crystal & symmetry & case & functional & remark & result & lab value \\
\hline
Ga$_{6}$Zr$_{10}$N & P$\bar{3}$1m & (10$\bar{1}$1) surface plane, outermost layer Zr, subsurface ZrGa & DFT-r2SCAN & - & isotropic part of the surface stress tensor (positive for tension) 1.1 N/m & - \\
Li4Ca2MgSi2N6 & C2/m & self-trapped electron & DFT-r2SCAN & no self-trapped carrier was found & polaron stabilization energy 0.00 eV & - \\
MoO$_{3}$ & P6$_{3}$/m & point defect Cu$_\text{i}$ & r2SCAN with HSE06 band edges & further charges may be stable & spectral width of the emission at T = 300 K (e⁻ capture, initial q = +2) 0.52 eV & - \\
Co$_{2}$Gd$_{3}$Ge$_{4}$ & C2/m & (001) surface plane, outermost layer Ge, subsurface Gd & DFT-r2SCAN & - & E$_{vac}$ − E$_{F}$ 4.18 eV & - \\
CuDy₃GeSe₇ & P6₃, no. 173 & Mg-on-Dy substitution (MgDy), in the growth regime where the defect forms most readily & r2SCAN with HSE06 band edges & further charges may be stable & formation energy with the Fermi level at midgap 0.74 eV & - \\
InGeS$_{3}$ & P$\bar{3}$1m & (10$\bar{1}$3) surface plane, outermost layer S, subsurface S, Ge (out of GeS), S (out of GeS), In, S and S, from the bulk band edges & r2SCAN+rVV10 & - & ionisation energy 6.31 eV & - \\
monoclinic HfO$_{2}$ & - & Ca$_\text{Hf}$-N$_\text{O}$ complex & PBE0 & the host may rearrange around Ca_Hf–N_O(+5); Ca_Hf–N_O(+5) may not be converged; the host may rearrange around Ca_Hf(0); N_O(+5) may not be converged & pair binding energy (Ca$_\text{Hf}^{0}$ + N$_\text{O}^{5+}$ ⇌ (Ca$_\text{Hf}$-N$_\text{O}$)$^{5+}$, energy cost of separating the pair) 1.50 eV & - \\
SnBa$_{3}$O & Imma & (011) surface plane, outermost layer half a layer of Ba, subsurface O & r2SCAN+rVV10 & - & E$_{vac}$ − E$_{F}$ 2.24 eV & - \\
wurtzite GaN & - & C$_\text{N}$-v$_\text{Ga}$ complex & DFT-HSE06 & C_N–v_Ga(+4) can rearrange into a lower defect; C_N–v_Ga can rearrange into a lower defect & metastable (4+/3+) defect level above the top of the valence band 0.63 eV; metastable (4+/3+) defect level below the bottom of the conduction band 2.57 eV & - \\
γ-CuTi-type AgZr & - & (001) surface plane, outermost layer Ag, subsurface Zr & DFT-r2SCAN & - & surface energy γ 1.30 J/m2 & - \\
Fe$_{2}$MgO$_{4}$ & Imma & (011) surface plane, outermost layer half a layer of Mg, subsurface Fe, from the bulk band edges & DFT-HSE06 & - & ionisation energy 4.91 eV & - \\
Cu2In2SiS6 & Cc & - & DFT-r2SCAN & - & average volume per atom 20.8 A^3/atom & - \\
BaSe$_{3}$ & P$\bar{4}$2$_{1}$m & point defect Sb$_\text{Se}$, on the 2c site with fractional coordinates (0, 0.5, 0.17) & r2SCAN+rVV10 with HSE06 band edges & - & ZPL of the conduction-band-to-defect transition (initial charge state 0) 1.02 eV; relaxation energy for electron capture in charge state 0 0.41 eV; mean phonon energy of the q → q − 1 electron-capture transition with q = 0 14 meV; lower bound on the Huang–Rhys factor S for electron capture in charge state 0 28.8; classical energy barrier to non-radiative electron capture by the defect in charge state 0 0.23 eV; luminescence band maximum for radiative capture of an electron by the defect with charge 0 0.61 eV & - \\
MnBaB$_{2}$O$_{5}$ & P2$_{1}$/c & (11$\bar{1}$) surface plane, outermost layer half a layer of Ba, subsurface O & r2SCAN+U & - & sphere-integrated magnetisation of the outermost manganese atoms 4.03 Bohr magnetons & - \\
ZrN & Fm-3m & S migration by the vacancy mechanism, rock-salt, on N's site, paired with a vacancy of N & DFT-r2SCAN & - & migration energy (E$_{m}$) for three-dimensional transport 3.88 eV; highest TS energy among impurity hops 3.88 eV & - \\
cubic GaAs & - & S$_\text{As}$-Te$_\text{As}$ complex & DFT-HSE06 & - & pair binding energy (Fermi level at the valence band maximum, energy cost of separating the pair) -0.27 eV; pair binding energy (Fermi level in the middle of the gap, energy cost of separating the pair) -0.27 eV & - \\
Cu2CdSnTe3S & Cm & Cu vacancy & r2SCAN+rVV10 with HSE06 band edges & - & (0/1-) defect level above the top of the valence band 0.03 eV; (0/1-) defect level below the bottom of the conduction band 0.69 eV & - \\
AgOF & P-1 & (010) surface, ending in F over Ag & DFT-r2SCAN & - & onset of empty surface states below the bulk CB edge 0.39 eV; isotropic part of the surface stress tensor (positive for tension) 0.1 N/m & - \\
foordite (Nb$_{2}$SnO$_{6}$) & - & - & DFT-r2SCAN & - & average volume per atom 13.0 A^3/atom & volume = 12.87 Å³/atom (diffraction) \\
SnSe5 & C2/m & (100) surface, ending in 2 Se over SnSe, from the bulk band edges & r2SCAN+rVV10 & - & electron affinity (EA) 5.41 eV & - \\
AlCu$_{3}$ & Pmmn & W in dilute solid solution & DFT-r2SCAN & it replaces Cu; with a chemical potential of -0.07 eV for the replaced atom & solution energy E$_{sol}$ (elemental solute reference) 1.81 eV & - \\
polar orthorhombic ZrO$_{2}$ & - & O diffusion via vacancies, ion charge: -2, path: the easiest & r2SCAN on a learned potential's paths & - & migration barrier E$_{m}$ 0.62 eV & - \\
Cu3P4S3Br3 & Pnma & P vacancy, site 4c at 0.35 0.25 0.56, in equilibrium with the phases into which the crystal would decompose & r2SCAN with HSE06 band edges & further charges may be stable & formation energy with the Fermi level at midgap 1.09 eV & - \\
K$_{2}$Fe(SO$_{4}$)$_{2}$·6H$_{2}$O Tutton salt & - & (001) surface plane, outermost layer H (out of OH$_{2}$), subsurface H, OH (out of OH$_{2}$), 2 O, H, K, SO$_{2}$H, O, H, FeO$_{2}$, H, O, SO$_{2}$H, K, H, 2 O, OH$_{2}$, H, H, OH$_{2}$ and 2 O, from the bulk band edges & r2SCAN+U & - & electron affinity (EA) 1.45 eV & - \\